Calculated properties

[PBE] trigonal NaBaGaF6 (sodium barium gallium fluoride) (P312): polycrystalline shear modulus in the Voigt-Reuss-Hill approximation = 20.56 GPa, Hill Young's modulus E_H = 53.91 GPa, elastic modulus C11 = 73.99 GPa, elastic modulus C12 = 36.72 GPa, elastic modulus C13 = 35.98 GPa
[PBEsol] tetragonal Li3AsO4 (I4/mmm): frequency of the lowest Γ-point optical mode (negative values denote imaginary frequencies) = -208.8 cm^-1
[PBE+D3(BJ)] NbMo3S8 (P-6m2), +0.75% uniaxial strain along [0001]: density of states N(E) averaged over approximately E_F ± 0.4 eV = 0.189 states/eV per atom
[GLLB-SC] Re2Se3S, sheet, +1.5% biaxial strain in its plane: reciprocal of the direction-averaged inverse hole effective mass = 0.938 m0
[r²SCAN] Zn2SnGeO6 (R3), +2.25% biaxial strain in the (0001) plane, other dimensions held: reciprocal of the direction-averaged inverse hole effective mass = 2.873 m0, E_strained − E_unstrained = 15.31 meV/atom, average in-plane stress (σ_xx + σ_yy)/2 (tensile > 0) = 10.04 GPa
[r²SCAN] hexagonal intermetallic Co2Sn (P6_3/mmc), at 6 GPa: density of states N(E) averaged over approximately E_F ± 0.2 eV = 0.991 states/eV per atom, spin polarisation in the vicinity of the Fermi level = -58.08 %, max. atomic spin moment m_s = 1.536 Bohr magnetons
[PBEsol] tetragonal MgCdTe2 (magnesium cadmium telluride) (P4/mmm), -1.5% uniaxial strain along [001]: density of states N(E) averaged over approximately E_F ± 0.2 eV = 0.241 states/eV per atom, mean Fermi speed = 4.303 10⁵ m/s, E_strained − E_unstrained = 1.557 meV/atom, longitudinal stress in uniaxial tension (+) or compression (−) = -1.419 GPa
[rev-vdW-DF2] trigonal Ge2SbGaTe5 (P3m1), +1% biaxial strain in the (0001) plane: cell volume per atom = 28.5 Å^3/atom
[SCAN] LiGe (Immm): density of states N(E) averaged over approximately E_F ± 0.2 eV = 0.162 states/eV per atom, mean Fermi speed = 6.702 10⁵ m/s
[r²SCAN] W2SSe3, two-dimensional crystal, +1.6% uniaxial strain in its plane, at right angles to a shortest lattice vector: unit-cell edge length a = 3.272 Å, unit-cell parameter b = 5.772 Å, mean nearest-neighbour distance = 2.476 Å, thickness between the outermost atoms = 3.364 Å, shortest Se nearest-neighbour distance = 2.529 Å, distance from selenium to the furthest atom in its first coordination sphere = 2.559 Å
[LDA] W5S6Se4 (Cm), -2.4% biaxial strain in the (001) plane, other dimensions held (remark: doubtful): effective mass of electrons = 0.49 m0
[PBE+D3(BJ)] tetragonal SbI2 (I4/mmm): ρ_0λ within the basal plane = 15.51 10⁻¹⁶ Ω m², ρ_0 × λ (∥ c) = 51.87 10⁻¹⁶ Ω m²
[TPSS] tetragonal Mg2CuO2Cl2 (I4/mmm) (remark: doubtful: it includes the strain energy of another functional's geometry): ΔE_f = -1.46 eV atom⁻¹
[r²SCAN] monoclinic MgFeO2 (magnesium iron oxide) (C2/m) (remark: not the ground state): max. atomic spin moment m_s = 3.617 Bohr magnetons
[EAM (force field)] tetragonal intermetallic Co3Pt2Ni3 (P-4m2), -1.6% biaxial strain in the (001) plane: E_strained − E_unstrained = 3.242 meV/atom, average in-plane stress (σ_xx + σ_yy)/2 (tensile > 0) = -2.933 GPa
[LDA] monoclinic ZrTiNi2Si4 (zirconium titanium nickel silicide) (Pm), +4.5% biaxial strain in the (010) plane, other dimensions held: density of states N(E) averaged over approximately E_F ± 0.2 eV = 0.360 states/eV per atom, E_strained − E_unstrained = 52.40 meV/atom, average in-plane stress (σ_xx + σ_yy)/2 (tensile > 0) = 12.76 GPa
[PET-OMat-S (machine-learned potential)] monoclinic Au2SiS3 (Cc): bulk modulus B_0 = 16 GPa
[PBE+U] monoclinic Hf2ZrSiO8 (P2), on the lattice of Hf2ZrTiO8: calculated band gap E_g = 3.62 eV
[PET-OMAD-S (machine-learned potential)] orthorhombic Ti2NF2Cl (Pmmm): cell volume per atom = 13.2 Å^3/atom
[PBEsol] wurtzite ZnTe (P6_3mc) (remark: doubtful): average electronic part of the relative permittivity = 8.776, isotropically averaged refractive index n(λ → ∞) = 2.962 [experiment: ZnTe (sphalerite, F-43m): electronic permittivity = 7.28; ZnTe (zincblende, F-43m): refractive index = 2.8 (at 1030 nm)]
[rev-vdW-DF2] alpha-GeSe (Pnma), -2.4% biaxial strain in the (100) plane: E_strained − E_unstrained = 9.404 meV/atom, average in-plane stress (σ_xx + σ_yy)/2 (tensile > 0) = -2.759 GPa
[PBE] rhombohedral Li2TiWO6 (lithium titanium tungsten oxide) (R3), -1.5% uniaxial strain along [0001]: average strain perpendicular to the loading direction = 0.367 %
[PBEsol] L10 FeNi, +1% biaxial strain in the (001) plane: density of states N(E) averaged over approximately E_F ± 0.2 eV = 0.636 states/eV per atom, mean Fermi speed = 4.572 10⁵ m/s, spin polarisation in the vicinity of the Fermi level = -41.20 %, max. atomic spin moment m_s = 2.593 Bohr magnetons, average in-plane stress (σ_xx + σ_yy)/2 (tensile > 0) = 2.803 GPa [experiment: unstrained Fe0.5Ni0.5 (alloy, Fm-3m): ordered moment = 2.6 μB (for Fe, neutron diffraction and magnetometry)]
[r²SCAN] SiMoO5 (Amm2) (remark: doubtful: it includes the strain energy of another functional's geometry): ΔE_f = -2.08 eV atom⁻¹
[MACE-MPA-0 (machine-learned potential)] rhombohedral MgCa2Zn2O5 (magnesium calcium zinc oxide) (R3m): bulk modulus B_0 = 90 GPa
[PBE] Sr3CaPtO6 (R-3c): bulk modulus B_0 = 101 GPa
[rigid-ion Morse (force field)] rutile SnO2 (P4_2/mnm), +1% biaxial strain in the (001) plane (remark: without LO-TO splitting): highest-frequency Γ mode without LO–TO splitting = 835 cm^-1 [experiment: unstrained SnO2 (P42/mnm): highest zone-centre phonon = 781 cm⁻¹ (Raman)]
[MACE-MPA-0 (machine-learned potential)] trigonal VWCrN3 (vanadium tungsten chromium nitride) (P3m1) (remark: without LO-TO splitting): highest-frequency Γ mode without LO–TO splitting = 472 cm^-1
[HSEsol] SnGe3Si12 (R3m): calculated band gap E_g = 0.40 eV
[MACE-MPA-0 (machine-learned potential)] monoclinic AlInGa4As6 (aluminum indium gallium arsenide) (Cm), +2.4% biaxial strain in the (001) plane (remark: without LO-TO splitting): highest-frequency Γ mode without LO–TO splitting = 317 cm^-1
[PBE] monoclinic Ga3InO6 (gallium indium oxide) (Cm): cell volume per atom = 11.9 Å^3/atom
[SCAN] orthorhombic Tl2TaNbS5O (Pmmm), at 3 GPa (remark: doubtful): density of states at the Fermi level = 0.172 states/eV per atom